DFT results

ordered Sn0.125Si0.875 in #8 was studied in DFT-LDA, where its volume equals 21.0 Å³ per atom. Al4PAs2Sb in P3m1 was studied in GFN1-xTB (tight binding), where its volume equals 22.4 Å³ per atom. Within EAM (force field), CoPtNi2 in R-3m is found to have a volume of 11.9 Å³ per atom. TiZr2Pb3O9 in #38 (biaxial ε∥ = -1%, (001) plane) was studied in SevenNet-l3i5+D3(BJ) (machine-learned potential), where its volume equals 14.0 Å³ per atom. Within Stillinger-Weber (force field), Zn4SSeTe2 in P3m1 is found to have a volume of 24.9 Å³ per atom. Within GGA-PBEsol, PbSi3C2Ge2 in Cm (-0.5% biaxial strain in the (001) plane) is found to have a volume of 17.7 Å³ per atom. Within PET-OMat-S (machine-learned potential), ordered Mg0.75Zn0.25O in #221 (-4.5% uniaxial strain parallel to [111]) is found to have a volume of 9.5 Å³ per atom. Within PET-OMat-S (machine-learned potential), Sn2NiCu3Ag2 in #6 is found to have a volume of 15.9 Å³ per atom. Within DFT-LDA, Ti2Fe4SnC in P4/mmm is found to have a volume of 11.1 Å³ per atom. Within PET-MAD-S 1.6 (machine-learned potential), MgKSb in #129 (biaxial ε∥ = -3%, (001) plane) is found to have a volume of 30.5 Å³ per atom. In the lab, unstrained MgKSb (P4/nmm) shows a volume of 31.65 Å³/atom (diffraction). ordered W0.25Mo0.75N in #10 (+3% uniaxial strain parallel to [010]) was studied in GGA-PBE, where its volume equals 10.3 Å³ per atom. Within DFT-LDA, ordered CoAuIn1.5Al1.5 in #6 (biaxial ε∥ = -1.2%, (001) plane) is found to have a volume of 16.8 Å³ per atom. ordered Hf0.5Zr0.5O2 in #166 (P = 6 GPa) was studied in PET-OMat-S (machine-learned potential), where its volume equals 10.8 Å³ per atom. Within GGA-PBE, Co2IrRu in #12 (-1.6% uniaxial strain parallel to [010]) is found to have a volume of 12.5 Å³ per atom. Cr3Ge2 in #187 was studied in r²SCAN, where its volume equals 13.7 Å³ per atom. Within MACE-MPA-0 (machine-learned potential), rock-salt silver(I) chloride is found to have a volume of 22.3 Å³ per atom. Measurements on AgCl (Fm-3m) find a volume of 21.33 Å³/atom (diffraction). Within PET-OMat-S (machine-learned potential), Sn8Cu5Au3 in #6 (+2% uniaxial strain parallel to [001]) is found to have a volume of 21.2 Å³ per atom. 2H-gallium(III) antimonide (-1.5% uniaxial strain parallel to [11-20]) was studied in PW91, where its volume equals 30.0 Å³ per atom. Within GGA-PBE, BaCeO2F2 in R3m (-1% biaxial strain in the (10-10) plane) is found to have a volume of 16.8 Å³ per atom. SnC3O8 in C2 was studied in GGA-PBEsol, where its volume equals 9.4 Å³ per atom. Within PET-OMAD-S (machine-learned potential), Sn3CdSr2O9 in #123 (P = 4.5 GPa) is found to have a volume of 12.9 Å³ per atom. Within PBE+D3(BJ), ReMoS4 in #12 (-1% uniaxial strain parallel to [001]) is found to have a volume of 16.9 Å³ per atom. Cu3Co in #166 was studied in GGA-PBEsol, where its volume equals 11.1 Å³ per atom. Within GGA-PBEsol, ReBaO3 in #194 is found to have a volume of 14.7 Å³ per atom.